CsTl2AgCl4 (space group Cmcm) / r2SCAN+rVV10 / energy above hull (E$_{hull}$) 39 meV/atom / E$_{coh}$ per atom 3.07 eV per atom / mass density 5.08 g cm⁻³ / E$_{form}$ (SOC) -1.283 eV per atom
LaZn$_{3}$ (space group Pmmn, orthorhombic) / r²SCAN / density of states at the Fermi level 0.63 per eV per atom
La$_{3}$Rh$_{3}$Ga (space group Cmcm, orthorhombic) / r²SCAN (remark: metallic, and in good metals electrons carry most of the heat) / K/G 9.17 / longitudinal sound velocity 3.48 km/s / shear-wave speed c$_{s}$ 1.07 km/s / average sound velocity 1.22 km/s / characteristic Debye temperature Θ 129 K / κ$_{ph}$,min 0.39 W m⁻¹ K⁻¹
Cu$_{3}$Ag (space group Pmmm, orthorhombic) / r²SCAN / K$_{0}$ 141 GPa
ordered Mg$_{0.5}$Zn$_{0.5}$Rh (space group P4/mmm, tetragonal) / r²SCAN / lightness (L*) 75 / colour parameter a* 2 / CIELAB b* -2 / C* 3
Nb$_{10}$Ge$_{6}$S (space group P$\bar{3}$1m, trigonal) / r²SCAN / 11 component of the elastic stiffness tensor in Voigt notation 342 GPa / 12 component of the elastic stiffness tensor in Voigt notation 132 GPa / 13 component of the elastic stiffness tensor in Voigt notation 112 GPa / 33 component of the elastic stiffness tensor in Voigt notation 331 GPa / 44 component of the elastic stiffness tensor in Voigt notation 95.6 GPa / 15 component of the elastic stiffness tensor in Voigt notation 8.5 GPa
YMgIr (space group Pnma, orthorhombic) / r²SCAN / reflectance trough wavelength 420 nm / dip reflectivity R$_{dip}$ 52 %
HfNb$_{4}$Mo$_{5}$ (space group P4/mmm, tetragonal) / r²SCAN / interband imaginary permittivity ε″ at 0.5 eV 96 / interband imaginary permittivity ε″ at 0.75 eV 44 / interband imaginary permittivity ε″ at 1 eV 33 / interband imaginary permittivity ε″ at 1.25 eV 29 / interband imaginary permittivity ε″ at 1.5 eV 22 / interband imaginary permittivity ε″ at 2 eV 19
copper(II) selenite (space group C2/m, monoclinic) / r2SCAN+rVV10 / net spin moment 0.00 Bohr magnetons per atom; vs experimental value: CuSeO3 (Pnma): saturation moment per atom = 0.16 μB (powder, SQUID magnetometry in 1 T)
Sc$_{12}$Fe$_{6}$Sn (space group Im$\bar{3}$, cubic) / r²SCAN (remark: metallic, and in good metals electrons carry most of the heat) / K/G 2.00 / longitudinal sound velocity 5.18 km/s / shear-wave speed c$_{s}$ 2.83 km/s / average sound velocity 3.16 km/s / characteristic Debye temperature Θ 348 K / κ$_{ph}$,min 0.82 W m⁻¹ K⁻¹
K2BaPuF8 (space group I-4m2) / r2SCAN+U / average volume per atom 17.5 A^3/atom
La9B3C6I5 (space group Pmmn) / r²SCAN / 5d-projected electron count per La site in the occupied bands 2.0 / barycentre of the filled part of the La 5d band referenced to the Fermi energy -3.22 eV / 4f-projected electron count per La site in the occupied bands 0.2 / barycentre of the filled part of the La 4f band referenced to the Fermi energy -2.84 eV / 2p-projected electron count per B site in the occupied bands 2.2 / 2p-projected electron count per C site in the occupied bands 3.1